Computed values

We ran HSE06@PBE on Mo4S6SeTe (Pm) (at 4 GPa) and found that its computed bandgap energy is 0.76 eV.
When Zn3HgSe2Te2 (Pmm2) (-1% biaxial strain in the (001) plane) is calculated with HSE06@PBE, the computed bandgap energy is 1.08 eV.
We ran DFT-PBE on SiSbAsO7 (P63) (at 20 GPa) and found that its computed bandgap energy is 2.21 eV.
We ran PBE+U on TiHfPb2O6 (Pmm2) and found that its computed bandgap energy is 2.47 eV.
When ScInO3 (P63/mmc) is calculated with RPBE, the computed bandgap energy is 2.55 eV.
We ran LAK on NiYGe3 (Cmmm) (on the lattice of YNiSi3) and found that its computed bandgap energy is 0.00 eV. When unstrained NiYGe3 (Cmmm) is measured, the band gap is 0 eV (a metal, no gap).
When ordered HfS0.5Se1.5 (P-3m1) is calculated with DFT (LDA) (remark: doubtful: the gap is so narrow that the bands may be crossed or inverted), the computed bandgap energy is 0.14 eV. Experimentally, HfS0.5Se1.5 (alloy, P-3m1) has a band gap of 1.35 eV (300 K, optical absorption edge).
When anti-Ruddlesden-Popper Ca4Sb2O (I4/mmm) (-0.8% biaxial strain in the (001) plane) is calculated with GLLB-SC, the computed bandgap energy is 2.05 eV.
We ran DFT (LDA) on CoPtSi (F-43m) and found that its computed bandgap energy is 0.00 eV.
When ordered Sc0.75In0.25N (C2/m) is calculated with DFT-HSE06, the computed bandgap energy is 2.06 eV.
When Al2Cu9Ru (P-3m1) (at 10 GPa) is calculated with DFT-r2SCAN, the computed bandgap energy is 0.00 eV.
When magnesium hafnate (Pm-3m) is calculated with HSE06@PBE, the computed bandgap energy is 2.22 eV.
We ran GW (G0W0@PBE) on AlGaPAs (Pmm2) and found that its computed bandgap energy is 1.94 eV.
We ran HSE06@PBE on Pt2CsSe3 (R-3m) (+1% biaxial strain in the (0001) plane) and found that its computed bandgap energy is 1.62 eV.
When zincblende Sn0.5Ge0.5 (at 6 GPa) is calculated with MS2, the computed bandgap energy is 0.25 eV.
We ran DFT-PBEsol on Ir2MgO4 (Fd-3m) (+1% biaxial strain in the (001) plane) and found that its computed bandgap energy is 0.98 eV.
We ran HSE06@PBE on calcite calcium carbonate (-0.8% biaxial strain in the (0001) plane) and found that its computed bandgap energy is 7.20 eV.
When NbBiC2 (P63mc) is calculated with HSE06+D3(BJ)-ATM, the computed bandgap energy is 0.66 eV.
We ran DFT-PBE on Ni2Sc2N3Br3 (P-6m2) and found that its computed bandgap energy is 0.00 eV.
When Ti3TaNb2C6 (P2/m) is calculated with DFT-PBE, the computed bandgap energy is 0.00 eV.
When a sheet of CrCl3 is calculated with LDA+U, the computed bandgap energy is 2.67 eV.
We ran rev-vdW-DF2 on Ga6Se7 (P21/m) (at 2 GPa) and found that its computed bandgap energy is 0.00 eV.
When rock-salt BaTe (Fm-3m) is calculated with GW (G0W0@LDA), the computed bandgap energy is 2.48 eV.
We ran DFT-PBE on Co3Fe (Pmm2) (-2% biaxial strain in the (010) plane) and found that its computed bandgap energy is 0.00 eV.